DFT results

PBE predicts that lonsdaleite (carbon) in P63/mmc, no. 194 (+2% biaxial strain in the (0001) plane) has a hole effective mass (harmonic mean over directions) of 0.458 m0, a strain energy of 16.68 meV/atom and an avg. in-plane stress (+ = tension) of 23.39 GPa. When C (diamond, Fd-3m) is measured, the hole mass is 1.1 m_e (single crystal, 1e+16 carriers per cm³, 300 K, type IIb, p-type, optical).
PBE+D3(BJ) gives RuSe2 in P63/mmc a bulk modulus B0 of 55 GPa.
HSEsol predicts that wurtzite AlN in P63mc (at 3 GPa) has a theoretical band gap of 5.47 eV. In the lab, AlN (adamantine, P63mc) at ambient pressure shows a band gap of 6.2 eV (300 K).
PBEsol predicts that ferroelectric orthorhombic hafnium(IV) oxide (-1.2% biaxial strain in the (001) plane) (remark: doubtful) has a strain energy of 5.244 meV/atom.
SevenNet-l3i5 (machine-learned potential) gives ScGaO3 in R3c an E_form of -2.65 eV/atom.
WC gives lithium bismuthate in R-3c, no. 167 a me* of 0.46 m0.
PBE predicts that a two-dimensional crystal of diantimony triselenide has an average nearest-neighbor distance of 2.856 Å, a thickness between the outermost atoms of 6.907 Å, a lattice parameter a of 4.066 Å and a mean distance between the antimony site and the 6 closest atoms of 2.917 Å.
MACE-MPA-0 (machine-learned potential) gives Fe3Co5 in Pmm2, no. 25 (-1.5% uniaxial strain along [001]) a strain energy of 1.636 meV/atom and an applied uniaxial stress (σ > 0 for tension) of -2.986 GPa.
PBE+D3(BJ) predicts that Zr2Sn3Se10 in C2/m (+3% biaxial strain in the (100) plane) has a lattice parameter a of 13.42 Å, a b-axis lattice constant of 3.903 Å, a cell length c of 14.95 Å, a crystal density of 5.657 g/cm³, an average nearest-neighbor distance of 2.725 Å and a minimum first-shell distance around Se of 2.701 Å.
PBE gives SbRuFe2O6 in R3 a net magnetization of 0.10 μB per atom.
rev-vdW-DF2 predicts that Mo4Se7Te in Cm (+1% uniaxial strain along [001]) has a volume of 21.3 Å³/atom.
PBEsol predicts that ordered PdTe0.5Se1.5 in P21, no. 4 (+1.6% biaxial strain in the (010) plane) has a lattice parameter a of 6.357 Å, a b-axis lattice constant of 6.147 Å, a cell length c of 6.368 Å, a crystal density of 7.707 g/cm³, an average nearest-neighbor distance of 2.546 Å and a minimum first-shell distance around Se of 2.484 Å.
r2SCAN predicts that MgZr2N3Cl in P4/mmm, no. 123 has an elastic stiffness constant C44 of 26.01 GPa and a Poisson's ratio from the Hill-averaged bulk and shear moduli of 0.303.
PET-OMAD-S (machine-learned potential) predicts that CdSnSb2 in R3m, no. 160 has a lowest ω_opt(Γ) (< 0 if imaginary) of 30.86 cm^-1.
PBE predicts that TiTaC2 in R-3m, no. 166 (-1.5% biaxial strain in the (0001) plane) has an average DOS within approximately ±0.2 eV of the Fermi level of 0.289 states/eV per atom and an avg. Fermi velocity vF of 6.973 10⁵ m/s.
PBE predicts that AlScO3 in Pm-3m, no. 221 (remark: without LO-TO splitting) has a highest-frequency Γ mode without LO–TO splitting of 837 cm^-1.
GLLB-SC predicts that CsInTi2O6 in I-42m, no. 121 (at 4 GPa) (remark: doubtful) has a hole effective mass (harmonic mean over directions) of 1.723 m0.
MACE-MPA-0+D3(BJ) (machine-learned potential) predicts that Ga2Al2GeO8 in C2/m, no. 12 has a volume of 10.4 Å³/atom.
PBEsol predicts that diphosphorus pentaselenide in Fdd2, no. 43 has a volume of 28.4 Å³/atom. Experimentally, P2Se5 (P21/c) has a volume of 26.97 Å³/atom (295 K, diffraction).
PET-MAD-S 1.6+D3(BJ) (machine-learned potential) gives HfNF in F-43m, no. 216 a bulk modulus B0 of 234 GPa.
r2SCAN predicts that ordered Sn0.125Si0.375Ge0.5 in P-4m2, no. 115 (-0.8% uniaxial strain along [001]) has a hole effective mass (harmonic mean over directions) of 0.129 m0, a strain energy of 0.476 meV/atom and an applied uniaxial stress (σ > 0 for tension) of -0.830 GPa.
rev-vdW-DF2 predicts that WMoTe4 in P-6m2 has a crystal density of 8.602 g/cm³, an average nearest-neighbor distance of 2.734 Å, a lattice parameter a of 3.535 Å, a cell length c of 14.09 Å and a mean distance between the tellurium site and the 3 closest atoms of 2.734 Å.
PBEsol gives ZrNb2N3 in P-3m1, no. 164 an E_form of -1.47 eV/atom.
SevenNet-l3i5 (machine-learned potential) predicts that HgZnSeTe in Pmm2 has a volume of 30.0 Å³/atom.
rSCAN gives ordered PtGe0.5Si0.5 in P4/mmm, no. 123 (at 8 GPa) an average DOS within approximately ±0.2 eV of the Fermi level of 0.441 states/eV per atom and an avg. Fermi velocity vF of 7.019 10⁵ m/s.
PBEsol gives Hf2ZrSiO8 in Pmm2, no. 25 an E_form of -3.12 eV/atom.
PBE predicts that ZrSi2N4 in I-42d, no. 122 (on the lattice of GeSi2N4) has an average nearest-neighbor distance of 1.764 Å and a mean distance between the zirconium site and the 4 closest atoms of 2.023 Å.
GFN1-xTB (tight binding) gives ordered W0.5Mo0.5SSe in Pm, no. 6 (+1.5% biaxial strain in the (001) plane) a volume of 18.6 Å³/atom.
LDA predicts that yttrium orthoniobate in Cmmm, no. 65 (at 4.5 GPa) has a theoretical direct band gap of 2.387 eV. In the lab, YNbO4 (C2/c) at ambient pressure shows a band gap of 4.1 eV.
PBEsol predicts that Bi3TiAl2O9 in P4/mmm, no. 123 (at 12 GPa) has an average DOS within approximately ±0.4 eV of the Fermi level of 0.180 states/eV per atom.
PET-MAD-S 1.6 (machine-learned potential) predicts that ZnSiN2 in P3m1 has a Debye temperature ΘD from the average sound velocity of 702.3 K.
PET-OMAD-S (machine-learned potential) predicts that cubic cesium trichlorogermanate in Pm-3m, no. 221 has a volume of 28.3 Å³/atom.